First-principles data

crystal  symmetry  case  theory  remark  result  experiment
BiSbTe₃  -  neutral Te-on-Bi antisite defect in a sheet, periodic cell with 20 atoms  DFT-LDA  -  height between the outermost atoms 7.434 Å; mean outward shift of the defect site's first shell of neighbours 0.025 Å; largest shift of a host atom 0.427 Å  -
2Ha-TaSe₂  -  neutral vacancy on the Ta sublattice, 24-atom cell, Ta-rich growth conditions  SevenNet-l3i5 (machine-learned potential)  doubtful: it includes the strain energy of another functional's geometry  formation energy 3.35 eV  -
(112̄0)-oriented Ba₂HF₃ surface  R3m  8.7 Å thick film  PBE+D3(BJ)  doubtful  computed band gap 4.41 eV  -
(110)-oriented SnSiO₄ surface  C222₁  5.1 Å thick film  DFT (PBEsol)  -  surface energy 0.38 J/m²  -
Cs3KTl4O4  P1  -  r2SCAN meta-GGA  -  formation energy -1.08 eV per atom  -
Zn2STe  R3m  neutral S-on-Te antisite, 28-atom cell, from the pure elements  PBE+D3  doubtful: it includes the strain energy of another functional's geometry  formation energy -0.94 eV  -
OsSbSe  P21/c  -  HSE06 hybrid DFT  -  computed smallest direct gap 2.022 eV  -
TiSiC₂  P3m1  N dopant on a C site (site 3 of 6), x_N = 4.17%  DFT (PBEsol)  doubtful  net spin moment of the cell 0.087 μB; largest spin moment on one atom 0.010 μB  -
(0001)-oriented β-Sn₃N₄ surface  -  8.6 Å thick film  DFT (PBEsol)  -  surface energy 1.73 J/m²  -
(112̄0)-oriented CdScInO₄ surface  R3m  5.2 Å thick film  DFT (PBE)  -  surface energy 0.98 J/m²  -
(110)-oriented B2 CoAl surface  Pm3̄m  9.9 Å thick film  MEAM (force field)  -  surface energy 1.77 J/m²  -
Sb₂STe₂  R3m  -  PBEsol+D3(BJ)  doubtful  mean electron effective mass 0.10 electron masses  -
AuAg3  -  (0001) film, about 7 Å thick  PBE+SOC  doubtful  density of states within about 0.2 eV of the Fermi level 0.478 states/eV per atom  -
(110)-oriented K₂RbCl₃ surface  I4/mmm  12.7 Å thick film  DFT (PBEsol)  -  ionization potential 6.14 eV  -
HfTi₃Si₂Ge₂  Pm  -  DFT (PBE)  -  lattice constant a 5.173 Å; lattice constant b 3.683 Å; lattice constant c 7.280 Å; β of the conventional cell 110.8 °  -
hexagonal Ta5Si3  P63/mcm  neutral C interstitial, 32-atom cell  DFT (PBEsol)  -  density of states within about 0.4 eV of the Fermi level 0.464 states/eV per atom  -
NaCl-type LiH  -  Ga dopant on a Li site, 1 of 27 replaced  PW91  doubtful: it includes the strain energy of another functional's geometry  substitution energy 3.12 eV  -
HfPtS₂Se₂  Pm  2D slab, 2-layer slab  DFT-LDA  -  computed band gap 0.26 eV  -
(100)-oriented marcasite-type CuSe₂ surface  -  9.9 Å thick film  optB88-vdW  -  work function 5.14 eV  -
WMoS₄  Cm  -  DFT-LDA  -  computed band gap 0.87 eV  WMoS4 (alloy, P63/mmc): band gap = 1.4 eV (photoluminescence at ambient conditions)
BaSrHf₂O₆  Cmmm  neutral O self-interstitial, periodic cell with 30 atoms  r2SCAN meta-GGA  -  computed widest gap near the Fermi level 2.630 eV; computed gap between filled and empty levels 1.453 eV  -
HfTiO₄  I4₁md  -  GLLB-SC  -  mean electron effective mass 1.73 electron masses  -
Ge2STe  R3m  (11-20) surface, 6.0 Å film  DFT (PBE)  -  ionization potential 4.75 eV  -
pilsenite (Bi₄Te₃)  R3̄m  -  PBE+D3(BJ)  -  computed gap between filled and empty levels 0.135 eV  -
NbMoS₄  Cm  2D slab, 2-layer slab  r2SCAN meta-GGA  -  work function 6.21 eV  -
pentlandite-type FeCo₈S₈  -  -  DFT (PBE)  doubtful: it includes the strain energy of another functional's geometry  formation energy -0.45 eV per atom  -
Hf₄TiC₂N₃  Cm  neutral Ti-on-Hf antisite defect (site 3 of 4), periodic cell with 30 atoms  optB88-vdW  -  density of states within about 0.4 eV of the Fermi level 0.251 states/eV per atom  -
Ag₂AlGaSe₄  I4̄  -  MACE-MPA-0 (machine-learned potential)  -  formation energy -0.55 eV per atom  -
(100)-oriented RuCoSi₂ surface  P2₁  9.1 Å thick film  DFT (PBEsol)  -  density of states within about 0.2 eV of the Fermi level 0.484 states/eV per atom; largest spin moment on one atom 0.000 μB  -
(110)-oriented 3C-SiC surface  -  hydrogen-terminated film, 4.7 Å thick  DFT (PBE)  -  electron affinity 2.52 eV  -
CoFe  Imma  (010) surface, 4.0 Å film  DFT (PBE)  -  work function 3.55 eV  -
ZrN  -  (101̄0)-cut slab, roughly 8 Å in thickness, outermost Zr sites occupied by Ta  DFT (PBE)  -  density of states within about 0.2 eV of the Fermi level 0.324 states/eV per atom  -